First-principles data

AgAu [P4/mmm] | r2SCAN | DOS within ~0.4 eV of EF: 0.246 states/eV per atom
ZrN [I4/mmm] | PBE | DOS within ~0.4 eV of EF: 0.335 states/eV per atom | free-carrier plasma energy averaged over all directions: 8.660 eV | ħω_p,ab: 8.666 eV | Drude ħω_p (c-axis component): 8.646 eV | product of resistivity and electron mean free path, averaged over directions: 6.795 10⁻¹⁶ Ω m² | (ρλ)_ab: 6.784 10⁻¹⁶ Ω m²; vs expt.: ZrN (Fm-3m): plasma energy = 8.08 eV (film, Drude-Lorentz fit to a published dielectric function), plasma energy = 7.66 eV (film, 295 K, Drude-Lorentz fit to published optical spectra)
Cd3SSe2 [P-3m1] | LDA (remark: doubtful: the average over energy may be far from the value at the Fermi level itself, and can even change the other way) | DOS within ~0.4 eV of EF: 0.285 states/eV per atom
WMoGeSi3 [P4mm], Zn_{Si} defect (next to 4 Ge, 4 Mo, 1 Si and 1 W), 16.7% Zn doping, +2% biaxial strain in the (001) plane | PBE | DOS within ~0.4 eV of EF: 0.372 states/eV per atom
TiMo3N4 [P-3m1], +2% biaxial strain in the (0001) plane | LDA | DOS within ~0.4 eV of EF: 0.413 states/eV per atom
TaNbC [P3m1], neutral Ta_{Nb} defect, supercell size: 27 atoms | r2SCAN | DOS within ~0.4 eV of EF: 0.282 states/eV per atom
C14 Laves phase TaFe2, Ru_{Fe} defect (site 2 of 2), x_Ru = 12.5% | r2SCAN | DOS within ~0.4 eV of EF: 0.934 states/eV per atom | spin polarisation in the vicinity of the Fermi level: 16.83 % | net μ_spin per cell: 15.88 μB | maximum local spin moment: 2.528 μB
PtSn4 [Ccce] | PBEsol | DOS within ~0.4 eV of EF: 0.379 states/eV per atom
TaSiC2 [P3m1] | PBE | DOS within ~0.4 eV of EF: 0.255 states/eV per atom
Ba2Ti2S5O [I4/mmm] | BLYP | DOS within ~0.4 eV of EF: 0.296 states/eV per atom
Zr3CN2 [I4/mmm] | RPBE | DOS within ~0.4 eV of EF: 0.254 states/eV per atom
ordered Hf0.9Zr0.1 [P-6m2] | LDA | DOS within ~0.4 eV of EF: 0.918 states/eV per atom
SnSiGe2 [Pmn21] | PBE+D3(BJ) | DOS within ~0.4 eV of EF: 0.050 states/eV per atom
TiIrO4 [Cmmm], H_{O} defect (next to 2 Ir and 1 Ti), 1 of 16 replaced | PBE | DOS within ~0.4 eV of EF: 0.306 states/eV per atom
ordered Sb0.5As1.5In [P-6m2] | RPBE | DOS within ~0.4 eV of EF: 0.388 states/eV per atom
Ti2Se3Te [P3m1], As substituting for Se (site 3 of 3), 1 in 12 | r2SCAN+rVV10 | DOS within ~0.4 eV of EF: 0.534 states/eV per atom
Nb2WCN2 [P3m1], O substituting for N (next to 6 Nb), 1 in 8 | PW91 | DOS within ~0.4 eV of EF: 0.129 states/eV per atom
SiSn [P1] | PBE | DOS within ~0.4 eV of EF: 0.099 states/eV per atom
Hf2Ti3CN4 [R3m] | TPSS | DOS within ~0.4 eV of EF: 0.322 states/eV per atom
CoNiSi4 [Pmmn], neutral Va_{Ni} defect, supercell size: 24 atoms | PBEsol | DOS within ~0.4 eV of EF: 0.242 states/eV per atom
RhIr3O8 [P2/m], neutral Va_{Ir} defect (site 1 of 2), supercell size: 24 atoms | PBE | DOS within ~0.4 eV of EF: 0.569 states/eV per atom
Pt4Se7Te [Cm] | PBE+D3(BJ) | DOS within ~0.4 eV of EF: 0.277 states/eV per atom
ZnCd2Mn3Te6 [P312] | PBE (remark: not the ground state) | DOS within ~0.4 eV of EF: 0.405 states/eV per atom | spin polarisation in the vicinity of the Fermi level: 3.01 % | maximum local spin moment: 4.236 μB
ThP2 [Pnma] | r2SCAN | DOS within ~0.4 eV of EF: 0.164 states/eV per atom
Sr6MgCdIr2O12 [R32] | PBEsol (remark: doubtful) | DOS within ~0.4 eV of EF: 0.346 states/eV per atom | spin polarisation in the vicinity of the Fermi level: -44.30 %
fluorite-type PtAl2 [Fm-3m] | PW91 | DOS within ~0.4 eV of EF: 0.390 states/eV per atom
Ba5Sn3 [Fmmm] | PBEsol | DOS within ~0.4 eV of EF: 0.641 states/eV per atom
WMoTe4 [P21/m], Sb substituting for Te (site 1 of 4), 12.5% Sb | SCAN | DOS within ~0.4 eV of EF: 0.295 states/eV per atom
Zr3Ta3Al2C4 [P-3m1] | LDA | DOS within ~0.4 eV of EF: 0.319 states/eV per atom
TaNbN [Cm], Sn_{Nb} defect (site 2 of 2), x_Sn = 16.7% | PBE | DOS within ~0.4 eV of EF: 0.389 states/eV per atom
ordered Ta0.5Nb0.5P [Pmm2], W_{Ta} defect, 1 of 8 replaced | PBE | DOS within ~0.4 eV of EF: 0.214 states/eV per atom
BaMg2Tl [Fm-3m], Sn_{Tl} defect, 1 of 8 replaced | PBEsol | DOS within ~0.4 eV of EF: 0.423 states/eV per atom